Calculations on GeGaAsTe [P3m1] with r²SCAN+D3(BJ) yield a calculated band gap Eg of 0.21 eV.
Calculations on MgCdO2 [Pmmn] with MS-B86bl yield a calculated band gap Eg of 1.30 eV.
With r²SCAN, we obtain for CdInAsS [R3m] (lattice fixed to that of CdInPS) a calculated band gap Eg of 0.68 eV.
Calculations on CdRh2Al [Fm-3m] (lattice fixed to that of CdRh2In) with WC yield a calculated band gap Eg of 0.00 eV.
With LDA, we obtain for LaHfP2 [R-3m] (lattice fixed to that of SrHfP2) a calculated band gap Eg of 0.00 eV.
With PBEsol+DMFT, we obtain for Ca2PtNiN [P4/mmm] a calculated band gap Eg of 0.00 eV.
When Zn2SiO4 (willemite, R-3) is measured, the band gap is 5.4 eV. With r²SCAN, we obtain for Zn2SiO4 phase II a calculated band gap Eg of 3.39 eV.
With HSEsol, we obtain for MgAu5 [P-62m] a calculated band gap Eg of 0.00 eV.
Calculations on Cd3MgSTe3 [R3m] with PBEsol yield a calculated band gap Eg of 0.48 eV.
Experiment gives Sn2TiO4 (P42/mbc) a band gap of 1.5 eV (powder, surface photovoltage spectroscopy). Calculations on Sn2TiO4 [P-3m1] with optB86b-vdW yield a calculated band gap Eg of 1.88 eV.
Calculations on Ta4WMoPt2 [Amm2] with HSE12s+SOC yield a calculated band gap Eg of 0.00 eV.
With HSE06, we obtain for HfZrMoPd [P4mm] a calculated band gap Eg of 0.00 eV.
Calculations on PbCd5Te6 [R3] with PBE0 yield a calculated band gap Eg of 1.71 eV.
With HSE03, we obtain for Fr2AgGaF6 [Fm-3m] (-1.5% biaxial strain in the (111) plane) a calculated band gap Eg of 4.55 eV.
Calculations on CuSc2ZrO [P4/mmm] with WC yield a calculated band gap Eg of 0.00 eV.
With PBEsol, we obtain for MgTaPt2 [P4/mmm] a calculated band gap Eg of 0.00 eV.
With HSE06, we obtain for K2NaAgO2 [P-4m2] a calculated band gap Eg of 1.98 eV.
As measured, InAs0.50Sb0.50 (alloy, zinc blende, F-43m) has a band gap of 0.11 eV (film, 5 K, magneto-infrared transmission). Calculations on In2AsSb [Pmn2_1] with HISS+SOC yield a calculated band gap Eg of 0.17 eV.
Calculations on MoAu6Al [P4/mmm] with PBEsol+SOC (remark: not the ground state) yield a calculated band gap Eg of 0.00 eV.
Calculations on Cu2HgSiS4 [I-42m] with r²SCAN yield a calculated band gap Eg of 0.70 eV.
With HISS, we obtain for YAgAuIn [I-4m2] a calculated band gap Eg of 0.00 eV.
With HISS, we obtain for CaScTaAu2 [I-4m2] (on the lattice of CaScTaIr2) a calculated band gap Eg of 0.00 eV.
With HSE06, we obtain for Cu3NbSe3Te [R3m] a calculated band gap Eg of 1.94 eV.
With HSE06, we obtain for Bi6WO12 [R-3] (applied [1-100]–[11-20] shear of +3%) a calculated band gap Eg of 3.38 eV.
Calculations on Ni2Co3Pd [P-6m2] (biaxial ε∥ = -1%, (11-20) plane) with HSE06 yield a calculated band gap Eg of 0.00 eV.
Experiment gives TiO2 (phase not stated) a band gap of 3.15 eV (approximate). With DD-PBE0, we obtain for ramsdellite TiO2 [Pnma] a calculated band gap Eg of 4.18 eV.
With r²SCAN, we obtain for Al4NP3 [Amm2] (remark: doubtful: the gap is so narrow that the bands may be crossed or inverted) a calculated band gap Eg of 0.11 eV.
With MS-B86bl, we obtain for V4Ni [C2/m] (biaxial ε∥ = -1.5%, (001) plane) a calculated band gap Eg of 0.00 eV.
When unstrained SnO2 (rutile, P42/mnm) is measured, the band gap is 3.5 eV. With HISS, we obtain for rutile SnO2 [P42/mnm] (+1.5% biaxial strain in the (100) plane, other dimensions held) a calculated band gap Eg of 3.98 eV.
Calculations on Ga2BP3 [P3m1] (+2.4% uniaxial strain along [0001], other dimensions held) with evGW0@r²SCAN (remark: doubtful: the k-points may have missed a band edge, or a crossing of bands) yield a calculated band gap Eg of 1.73 eV.
Calculations on CaFeS2O8 [C2/m] with B3LYP yield a calculated band gap Eg of 4.04 eV.
With HSE06, we obtain for Nb5Mo3 [P4/mmm] a calculated band gap Eg of 0.00 eV.